Calculated properties

crystal; symmetry; system; method; remark; magnetic moment [μB/atom]; experimental value
trigonal CoAg2Al; P3m1; -; TPSS; doubtful; 0.30; -
tetragonal Sr2HfRuO6; P4/mmm; P = 2 GPa; SCAN; doubtful; 0.02; -
hexagonal Eu2AgCuSb2; P-6m2; -; SCAN; -; 2.34; -
tetragonal Sr2FeTaO6; P4/mmm; -; SCAN; -; 0.47; -
orthorhombic V4Fe4CO; Pmmm; -; DFT-PBEsol; doubtful; 0.31; -
tetragonal Y2CoAg; P4/mmm; -; DFT-PBEsol; -; 0.11; -
Bi2FeAlO6; R3; +2.25% uniaxial strain along [0001]; DFT (LDA); not the ground state; 0.50; -
tetragonal Ba2TaRuO6; P4/mmm; -; DFT-PBEsol; -; 0.09; -
tetragonal PdMn; P4/mmm; -; DFT-PBEsol; not the ground state; 2.20; -
rhombohedral LiGdSe2; R-3m; -; PW91; -; 1.75; -
hexagonal Ni2InGaO5; P6_3/mmc; -; DFT-r2SCAN; -; 0.00; -
rhombohedral NiBrI; R3m; (0001) in-plane biaxial strain of -1%; rev-vdW-DF2; -; 0.00; -
double perovskite barium manganese tungstate; -; -; PBE+U; -; 0.00; -
Hf2ZrVSe8; P-3m1; -; PBE+rVV10L; -; 0.09; -
tetragonal ScTa2Fe; P4/mmm; -; DFT (LDA); -; 0.13; -
orthorhombic cobalt aluminide; Pnma; -; DFT-r2SCAN; -; 0.44; -
trippkeite (copper(II) metaarsenite); -; -; DFT (LDA); doubtful: the run may have ended in a false, metastable or unconverged electronic or spin state; 0.00; saturation moment per atom = 0.15 μB (tetragonal trippkeite (schafarzikite type), 1.85 K, SQUID magnetization)
PbFCl-type samarium oxychloride; -; -; DFT-PBEsol; -; 1.67; -
trigonal VSi4C5; P3m1; -; DFT-PBEsol; -; 0.05; -
TiBiAl2O6; P4/mmm; -; DFT-HSE06; -; 0.10; -
tetragonal PdCo4; I4/mmm; -; DFT-PBEsol; -; 1.38; -
orthorhombic Hf2ZrVO8; Cmmm; (001) in-plane biaxial strain of -1.2%; vdW-DF; -; 0.08; -
hexagonal K3V2F9; P-62c; -; PBE+U; -; 0.29; -
Co2Ni2SiGe; P3m1; -; DFT-PBE; -; 0.07; -